Calculated properties

| Formula | Symmetry | System | Functional | Remark | Result | experiment |
|---|---|---|---|---|---|---|
| Sc4Si5Ge3 | Cm | - | HSE | - | electronic DOS in a window of about ±0.4 eV centered on the Fermi energy 0.326 states/eV per atom | - |
| Ga2PAs | P4/mmm | on the lattice of In2PAs | rVV10 | - | average electron speed at the Fermi level 6.517 10⁵ m/s | - |
| Mn2Fe4CoNi5 | Pmm2, #25 | -1% uniaxial deformation along [010] | GGA-PBEsol | - | cell parameter a 2.458 angstrom; b-axis length 3.481 angstrom; unit cell dimension c 14.78 angstrom; density 9.004 g/cc; mean NN distance 2.437 angstrom; shortest bond length from Co to its first coordination sphere 2.404 angstrom | - |
| Rb2NbSeCl5 | I4mm, #107 | - | PET-MAD-S 1.6 (machine-learned potential) | - | Hill shear modulus 7.74 GPa; aggregate Young's modulus Y (VRH) 19.78 GPa; c11 27.80 GPa; c12 5.89 GPa; c13 11.46 GPa; c33 20.65 GPa | - |
| C4H6N4O4 | R-3 | at 4 GPa | r²SCAN+D3(BJ) | without LO-TO splitting | top zone-centre optical mode 3532 cm-1 | - |
| Sc5CoGa4 | P4/mmm, #123 | - | SCAN | doubtful: it includes the strain energy of another functional's geometry | E_f -0.66 eV per atom | - |
| Co2C | P-31m | - | r²SCAN | - | cell volume per atom 8.9 Å³/atom | Co2C (Pnnm): volume = 9.38 Å³/atom (diffraction) |
| In4AlP4Sb | Imm2, #44 | biaxially strained by -1.5% in the (001) plane | r²SCAN | - | cell parameter a 4.139 angstrom; b-axis length 4.139 angstrom; unit cell dimension c 30.17 angstrom; density 4.703 g/cc; mean NN distance 2.530 angstrom; shortest bond length from Al to its first coordination sphere 2.414 angstrom | - |